PBEsol run on Cd2Hg3S2Se3 (Cm), -2.4% biaxial strain in the (100) plane finished: volume = 26.7 Å³/atom
SevenNet-l3i5 (machine-learned potential) run on Al9Y3N2 (P-3m1) finished: volume = 18.5 Å³/atom
MACE-MPA-0 (machine-learned potential) run on B₄N₂PAs (Cm) (remark: without LO-TO splitting) finished: top optical phonon = 830 cm-1
PET-OMat-S (machine-learned potential) run on Nb₂NiSb (P2₁/m) finished: energy of formation = -0.15 eV/atom
r2SCAN run on Ba₅SrTi₄O₁₄ (Amm2) finished: lattice constant a = 5.647 Å, lattice constant b = 5.647 Å, lattice constant c = 21.18 Å, density = 5.852 g/cm³, mean distance to the nearest neighbour = 2.164 Å, shortest distance from Sr to its first shell of neighbours = 2.640 Å
HSE06+D3 run on FeO4 (I-42m), on the lattice of RuO4 finished: calculated smallest direct gap = 2.308 eV, shear modulus (Hill average) = 2.27 GPa, Young's modulus (Hill average) = 5.72 GPa, elastic constant C11 = 9.37 GPa, elastic constant C12 = -0.51 GPa, elastic constant C13 = 2.48 GPa
PET-OMat-S (machine-learned potential) run on CoPt2Cu (P4/mmm) finished: bulk modulus = 186 GPa
r2SCAN run on Ba₂SrY₃Ag₃Sn₃ (Imm2), biaxial ε∥ = -2%, (100) plane finished: lattice constant a = 5.606 Å, lattice constant b = 16.23 Å, lattice constant c = 7.623 Å, density = 6.264 g/cm³, mean distance to the nearest neighbour = 3.254 Å, shortest distance from Sr to its first shell of neighbours = 3.219 Å
EAM (force field) run on W7Ni (I4/mmm) finished: volume = 15.5 Å³/atom
MACE-MPA-0 (machine-learned potential) run on Ti₂Ni₃ (Cmcm), +3% uniaxial deformation along [100] finished: volume = 13.1 Å³/atom
PBEsol run on Co₆AgCu (C2/m) finished: volume = 11.3 Å³/atom
GFN1-xTB (tight binding) run on orthorhombic Bi₂Se₃, +0.75% uniaxial deformation along [010] (remark: doubtful: it relaxed to a cell whose proportions differ from the given one's by over 8%) finished: energy relative to the unstrained cell = 0.273 meV/atom, uniaxial stress, positive in tension = 0.462 GPa
PBEsol run on Ni (Fm3̄m) finished: elastic constant C12 = 184.0 GPa, elastic constant C44 = 147.5 GPa, largest spin moment on one atom = 0.616 μB, Poisson's ratio (Hill average) = 0.298, longitudinal speed of sound in a polycrystal = 6.258 km/s, transverse speed of sound in a polycrystal = 3.354 km/s; vs expt.: C12 = 150 GPa (10 MHz pulse-echo), C44 = 122 GPa (single crystal, 298 K, zero magnetic field), ordered moment = 0.62 μB (for Ni, neutron scattering), Poisson's ratio = 0.31 (fcc, 298 K), longitudinal speed of sound = 5608 m/s (293 K, unmagnetized, soft), transverse speed of sound = 2.989 km/s (polycrystal, ultrasonic)
PBEsol run on LiH₃N₃C₃O₃Cl (R3m) finished: shear modulus (Hill average) = 7.59 GPa, Young's modulus (Hill average) = 20.79 GPa, elastic constant C11 = 87.79 GPa, elastic constant C12 = 57.77 GPa, elastic constant C13 = 6.48 GPa
HSE06 run on Mg₃Ga₂O₆ (R3m) (remark: doubtful) finished: hole mass (harmonic mean over directions) = 2.286 m_e
LDA run on C₄H₈N₂O₃ (P2₁), pressurized to 3 GPa finished: mean electron mass = 2.54 m_e
r2SCAN run on Ta₂V₄FeIr (Pm) finished: volume = 14.2 Å³/atom
LDA run on Zr₂Ir₃CuSi₄ (P4̄m2) finished: calculated band gap = 0.00 eV
PET-OMat-S+D3(BJ) (machine-learned potential) run on In₂Ga₂Te₃Se₃ (Cm) finished: bulk modulus = 31 GPa
rigid-ion Morse (force field) run on NiTiO₃ (R32), biaxial ε∥ = -4.5%, (0001) plane (remark: not the ground state) finished: volume = 9.6 Å³/atom; vs expt.: unstrained NiTiO3 (R-3): volume = 10.08 Å³/atom (diffraction)
r2SCAN+rVV10 run on CaTiIrAl (P4/nmm) (remark: doubtful: it includes the strain energy of another functional's geometry) finished: energy relative to the F-43m order = 100.7 meV/atom
RPA@r2SCAN run on SbAl₃N₂P₂ (P3m1) finished: energy of formation = -0.49 eV/atom
AM05 run on VPd3 (Pm-3m), +1% biaxial strain in the (001) plane finished: density of states within about 0.2 eV of the Fermi level = 1.170 states/eV per atom, spin polarisation near the Fermi level = 88.81 %, largest spin moment on one atom = 1.293 μB, energy relative to the unstrained cell = 2.397 meV/atom, mean in-plane stress, positive in tension = 2.704 GPa
PET-OMat-S (machine-learned potential) run on Ag₅Se₂Cl (C2/m), biaxial ε∥ = +1.6%, (001) plane finished: volume = 22.3 Å³/atom